Q: What does LDA give for GaVO4 (space group Cmcm) (uniaxial [100] strain of -1.5%)?
A: The computed smallest direct gap is 3.297 eV.

Task: estimate the HSEsol result for Ba2CaF6 (space group I4/mmm).
Answer: computed smallest direct gap 8.191 eV

Task: estimate the TPSS result for cubic BaTiO3 (at a pressure of 8 GPa).
Answer: computed smallest direct gap 2.161 eV
Measurements on BaTiO3 (Pm-3m) at ambient pressure find a band gap of 3.41 eV (thermal gap from high-temperature equilibrium conductivity (above 600 C), conductivity minimum vs PO2).

Task: estimate the B3PW91 result for Fr2Sb3 (space group Fmmm) (remark: doubtful).
Answer: computed smallest direct gap 0.959 eV

Task: estimate the HSE06 result for GaIn5P3Sb3 (space group Pmm2).
Answer: computed smallest direct gap 0.387 eV

Task: estimate the GGA-PBEsol result for Y2O2Te (space group I4/mmm).
Answer: computed smallest direct gap 2.233 eV

Q: What does mBJ give for Sr2Sc2O5 (space group P4/mmm)?
A: The computed smallest direct gap is 4.056 eV.

Task: estimate the LDA result for C8H21NO4S (space group P-1).
Answer: computed smallest direct gap 5.766 eV

Task: estimate the r²SCAN result for HgZn4Te5 (space group R3m) (+1% uniaxial strain along [0001]).
Answer: computed smallest direct gap 0.805 eV

Task: estimate the GGA-PBEsol result for MgB2GeN4 (space group I-42m).
Answer: computed smallest direct gap 3.122 eV

Q: What does HSE06 give for CdHg3MgTe5 (space group R3m) (at a pressure of 1.5 GPa)?
A: The computed smallest direct gap is 0.631 eV.

Q: What does HSE06 give for ordered Cd0.5Hg0.5S (space group R3m) (ε_biax = +1.5% in the (10-10) plane)?
A: The computed smallest direct gap is 0.995 eV, the energy relative to the unstrained cell is 2.944 meV/atom and the mean in-plane stress, positive in tension is 1.232 GPa.

Task: estimate the SCAN result for Ga3BAs4 (space group Cm).
Answer: computed smallest direct gap 0.628 eV

Task: estimate the LDA result for C6H12Bi2O8 (space group P-1).
Answer: computed smallest direct gap 1.925 eV

Task: estimate the optB88-vdW result for BaSeP2O8 (space group C2/m).
Answer: computed smallest direct gap 3.470 eV

Task: estimate the RS-DDH result for SiO2 (space group P6322) (-0.8% uniaxial strain along [0001]).
Answer: computed smallest direct gap 9.986 eV
In experiments on unstrained SiO2 (P42/mnm), the optical gap is 8.75 eV (single crystal, 290 K, optical absorption threshold).